1. LuYOs6B4 [P6/mmm]: r2SCAN theoretical energy band gap 0.00 eV
2. NaPd₃ [#221]: PBE ΔHf 0.00 eV/atom
3. TlAgTiF7 [P21]: r2SCAN+U highest magnetic moment on any atom 0.41 μB, magnetization 0.00 T, energy gain of the FM state over the most stable alternative spin configuration -58 meV per magnetic atom
4. Hf₄CoZn₃ [#229]: r2SCAN ΔHf -0.25 eV/atom
5. Lu₆MnBi₂ [#189]: r2SCAN ΔHf -0.47 eV/atom
6. Cs₂KLiBr₄ [#18]: r2SCAN+rVV10 theoretical density 3.69 g cm⁻³, crystal binding energy relative to isolated atoms 3.17 eV/atom
7. RbNaIrO₄ [#2]: r2SCAN net magnetization 0.00 μ_B/atom
8. cubic perovskite RbPdF₃: r2SCAN ΔHf -2.14 eV/atom
9. CuGaBr₄ [#112]: r2SCAN ΔHf -0.77 eV/atom
10. Li3CuCl4 [I-42m]: r2SCAN atomic volume 20.0 A^3/atom
11. BaSr₃S₄ [#139]: HSE06 theoretical energy band gap 3.34 eV
12. Fe₂VO₅ [#15], element: Fe: r2SCAN, calibrated ⁵⁷Fe Mössbauer isomer shift δ 0.73 mm/s
13. TaNiGa [#63]: r2SCAN+rVV10 (remark: the magnetic order is undecided) net magnetization 0.28 μ_B/atom
14. CsLuO₂ [#122]: r2SCAN+rVV10 atomic volume 22.1 A^3/atom
15. silver metaantimonate (AgSbO₃) [#227]: HSE06 theoretical energy band gap 2.16 eV; vs experimental value: optical gap = 2.3 eV (at room temperature, by spectroscopic ellipsometry, on a polished pressed pellet)
16. PdRuF₆ [#148]: r2SCAN theoretical density 5.09 g cm⁻³, energy above the lowest-energy combination of other phases -50 meV/atom, crystal binding energy relative to isolated atoms 3.74 eV/atom
17. MgMnGe [#216]: r2SCAN ΔHf -0.20 eV/atom
18. Fe₄Ir₄B [#123]: r2SCAN ΔHf -0.09 eV/atom
19. YPdCdGe₂ [#119]: r2SCAN theoretical energy band gap 0.00 eV
20. Na₂GdAcTe₄ [#66]: r2SCAN+rVV10 ΔHf -1.57 eV/atom
21. K₂Sn(NH₂)₆ [#148]: AFQMC on cohesion (with the RPA's size correction) AFQMC cohesive energy 3.33 eV/atom, ratio of the correlation contribution to the total cohesive energy 39 %
22. Os₂HfAl [#225]: r2SCAN ΔHf -0.56 eV/atom
23. CuNiO(SO4) [C2/c]: r2SCAN net magnetization 0.00 μ_B/atom
24. zinc thioindate (ZnIn₂S₄) [#122]: r2SCAN+rVV10 ΔHf -0.77 eV/atom